DFT results

* Pd (Fm-3m): DFT-PBEsol volume 15 Å³/atom; vs measured: volume = 14.75 Å³/atom (diffraction)
* rhombohedral IrCuNi$_2$Al$_4$ (R-3m, No. 166): DFT (r2SCAN) volume 13 Å³/atom
* tetragonal Pb$_3$CdSe$_4$ (I4/mmm, No. 139): PET-OMAD-S (machine-learned potential) volume 27 Å³/atom
* monoclinic GaSb (P2/m, No. 10): MACE-MPA-0 (machine-learned potential) volume 24 Å³/atom
* monoclinic Ba$_2$ZnAsBi (P2$_1$/m, No. 11), -3% (010) biaxial strain: DFT-PBEsol volume 33 Å³/atom
* tetragonal ZrS (P4/nmm, No. 129), +1.5% (110) biaxial strain: vdW-DF3-opt2 volume 18 Å³/atom; vs measured: unstrained ZrS (P4/nmm): volume = 19.88 Å³/atom (diffraction)
* tetragonal Hg$_2$MgTe$_3$ (I4/mmm, No. 139): hybrid DFT (HSE06) volume 28 Å³/atom
* tetragonal KNaCu$_2$C$_4$ (P4/mmm, No. 123): DFT (r2SCAN) volume 20 Å³/atom
* Cu9In2Ge (P4/mmm): HISS+SOC volume 14 Å³/atom
* triclinic C$_4$H$_8$N$_2$O$_2$Se (P-1, No. 2): rVV10 volume 10 Å³/atom
* tetragonal Y$_2$FeO$_4$ (I4/mmm, No. 139), at 6 GPa: MACE-MPA-0 (machine-learned potential) volume 12 Å³/atom
* monoclinic C$_{26}$H$_{12}$F$_2$N$_2$O$_4$ (P2$_1$/c, No. 14), at 0.5 GPa: r²SCAN+D3(BJ) volume 10 Å³/atom; vs measured: C26H12F2N2O4 (P21/c) at ambient pressure: volume = 10.64 Å³/atom (295 K, diffraction)
* trigonal ZrTiSe$_2$Te$_2$ (P-3m1, No. 164): rev-vdW-DF2 volume 25 Å³/atom
* Nb3Co4Ge4 (Immm): PET-OMat-S (machine-learned potential) volume 14 Å³/atom
* tetragonal ScRhSnAl$_4$ (P4/mmm, No. 123): DFT (r2SCAN) volume 18 Å³/atom
* hexagonal LuSeH (P-6m2, No. 187): BEEF-vdW volume 16 Å³/atom